Calculated properties

Task: estimate the PET-OMAD-S (machine-learned potential) result for Ta3MoN2 [P-3m1, No. 164] (ordering with P-3m1 symmetry, 25% of pairs unlike).
Answer: volume 12.8 Å³ per atom

Task: estimate the r2SCAN result for PbGe2Si5 [Pmm2].
Answer: longest distance from Pb to its first shell of neighbours 2.605 Å

Q: What does EAM (force field) give for Co4PtPd4 [I4/mmm, No. 139]?
A: The lowest optical phonon at the zone centre (negative if imaginary) is 101.9 cm⁻¹.

Task: estimate the PBEsol result for Rh5GaAs [P4/mmm, No. 123].
Answer: reflectance at 589 nm 63.93 %, refractive index at 589 nm 2.741 and extinction coefficient at 193 nm 1.694

Q: What does LDA give for Nb2Rh2GaBi [I-42d]?
A: The hole mass (harmonic mean over directions) is 0.405 m_e.

In experiments on PuS (Fm-3m), the volume is 21.21 Å³/atom (diffraction).
Task: estimate the SevenNet-0 (machine-learned potential) result for B2 plutonium monosulfide.
Answer: volume 21.3 Å³ per atom

Q: What does r2SCAN give for Fe3AlSiGe [P4/mmm, No. 123]?
A: The volume is 11.0 Å³ per atom.

Task: estimate the PBEsol result for Ta3Cu5 [Cmmm].
Answer: reflectance at 589 nm 56.48 %, refractive index at 589 nm 2.854, extinction coefficient at 589 nm 3.373, refractive index at 193 nm 1.561 and extinction coefficient at 193 nm 2.245

Q: What does r2SCAN give for Ba2ScFeO6 [P4/mmm, No. 123] (ordering with P4/mmm symmetry, 67% of pairs unlike) (remark: doubtful)?
A: The density of states within about 0.4 eV of the Fermi level is 0.345 states/eV per atom and the spin polarisation near the Fermi level is -29.46 %.

Task: estimate the PET-OMat-S (machine-learned potential) result for AgIn3As2Te2 [P-4m2].
Answer: volume 32.2 Å³ per atom

Task: estimate the HSE06+D3(BJ) result for SrRuAs [P4/nmm, No. 129].
Answer: bulk modulus 40 GPa

Q: What does mTASK give for Al3NbMo4 [P4/mmm] (-0.5% biaxial strain in the (100) plane)?
A: The density of states within about 0.2 eV of the Fermi level is 0.505 states/eV per atom.